DFT results

According to DFT-PBE, titanium dioxide in C222₁ has a volume per atom of 24.7 Å³ per atom. Experimentally, TiO2 (P42/mnm) has a volume of 10.40 Å³/atom (diffraction). According to MACE-MPA-0 (machine-learned potential), O6 Pb2 Sc1 Ta1 in Amm2 (+0.5% [001] uniaxial strain) has a volume per atom of 14.3 Å³ per atom. According to DFT (LDA), Hf1 S1 Se1 in P3m1 has an enthalpy of formation of -1.52 eV per atom. According to DFT-PBEsol, Ni1 Pt1 Sn1 in P6₃/mmc (under an applied pressure of 10 GPa) has a unit cell dimension a of 4.282 angstrom, a lattice parameter c of 5.401 angstrom, a calculated density of 14.42 g/cm³, a mean NN distance of 2.548 angstrom and an average distance from the Sn site to its 3 nearest neighbors of 2.472 angstrom. According to r2SCAN+D3(BJ), ordered In₀.₅Ga₀.₅P₀.₅As₀.₅ in P3m1 (remark: doubtful: so small a gap may close between the k-points) has a calculated E_gap of 0.07 eV. At the DFT-PBEsol level, Al2 Co1 Cu1 in P4/mmm shows a ⟨ρλ⟩ (orientational average) of 8.932 10⁻¹⁶ Ω m², a basal-plane resistivity scaling figure of merit (ρ0λ) of 7.797 10⁻¹⁶ Ω m², a ρλ along the c-axis of 12.60 10⁻¹⁶ Ω m², a Poisson's ratio (Voigt–Reuss–Hill average) of 0.307, a polycrystalline longitudinal elastic wave velocity vl of 6.511 km/s and a shear sound speed (polycrystalline) of 3.434 km/s. According to DFT-PBEsol, Au10 Ba1 La1 in Pmmm has a density of states within about 0.4 eV of the Fermi energy of 0.424 states/eV per atom. At the DFT-PBE level, monoclinic AlNbO4 in C2/m (+4.5% biaxial strain in the (100) plane) (remark: doubtful) shows a hole effective mass mh* harmonically averaged over directions of 3.778 m₀. At the DFT-PBE level, W3O8 in Cmmm (+0.75% biaxial strain in the (001) plane) shows a largest W–ligand distance in the first coordination shell of 2.154 angstrom and an out-of-plane strain normal to (001) of -0.075 %. According to DFT-PBE, As4 In6 P1 Sb1 in P3m1 (+2.4% strain along the [0001] axis, no transverse cell relaxation) has a mean NN distance of 2.694 angstrom, a shortest As–X distance (X in the first shell) of 2.700 angstrom and a largest As–ligand distance in the first coordination shell of 2.725 angstrom. At the DFT-HSE06 level, a sheet of bismuth bromide shows a valence band maximum below the vacuum level of 7.98 eV. At the SevenNet-0 (machine-learned potential) level, H3 O3 Sc1 in P6₃/m shows a volume per atom of 8.0 Å³ per atom. At the PBE+U level, Cr3 Hf1 O12 Sr4 in Cmmm shows a volume per atom of 12.3 Å³ per atom. According to DFT-PBE, Fe2 Mn1 Ni1 in P2/m (remark: not the ground state) has a density of states within about 0.2 eV of the Fermi energy of 1.544 states/eV per atom, a ⟨vF⟩ of 2.252 10⁵ m/s, an electron spin polarization in an energy window around EF of 26.28 %, a maximum spin magnetic moment on a single atom of 1.857 μB, a direction-averaged Drude plasma frequency of 5.441 eV and a ⟨ρλ⟩ (orientational average) of 5.283 10⁻¹⁶ Ω m². At the r2SCAN+rVV10 level, In4 N5 Y1 in I4/m shows a hole effective mass mh* harmonically averaged over directions of 0.580 m₀. At the DFT-PBE level, potassium lutetium sulfide in R3̄m shows an electron effective mass of 0.54 m₀. According to rVV10, ordered W₀.₅Mo₀.₅N in P3m1 (biaxial ε∥ = +2%, (101̄0) plane) has a density of states within about 0.2 eV of the Fermi energy of 0.731 states/eV per atom, a strain energy per atom of 12.60 meV/atom and an average in-plane stress (σxx + σyy)/2 (tensile > 0) of 8.534 GPa. According to DFT-HSE06, a sheet of Sc2 Se1 Te2 (in-plane uniaxial ε = +1%, ⊥ shortest lattice translation) has an electron affinity χ of 4.31 eV. According to PET-OMat-S (machine-learned potential), Co1 Ni1 Ru1 Si6 in P3m1 (remark: without LO-TO splitting) has an ω_max(Γ) of 361 cm-1. At the r2SCAN+rVV10 level, CuCrTe2 in P-4m2 shows a density of states within about 0.2 eV of the Fermi energy of 0.450 states/eV per atom, an electron spin polarization in an energy window around EF of 99.20 % and a maximum spin magnetic moment on a single atom of 3.491 μB. At the DFT-PBEsol level, cubic K2TeCl6 in Fm-3m (at 1 GPa) shows an electron effective mass of 0.47 m₀. According to DFT-PBEsol, ordered Sc₀.₈In₀.₂N in C2/m (-1% [100] uniaxial strain) has a largest Sc–ligand distance in the first coordination shell of 2.269 angstrom and a strain averaged over the two transverse directions of 0.207 %. At the SevenNet-l3i5 (machine-learned potential) level, Ba3 O9 Sn2 Zr1 in P3̄m1 shows a GH of 88.88 GPa, an E_Hill of 221.5 GPa, an elastic stiffness coefficient c11 of 262.2 GPa, an elastic stiffness coefficient c12 of 85.54 GPa, an elastic stiffness coefficient c13 of 87.86 GPa and an elastic stiffness coefficient c33 of 261.6 GPa. According to PBE+D3(BJ), Y5AsSe3Te3 in P3m1 has a volume per atom of 28.1 Å³ per atom.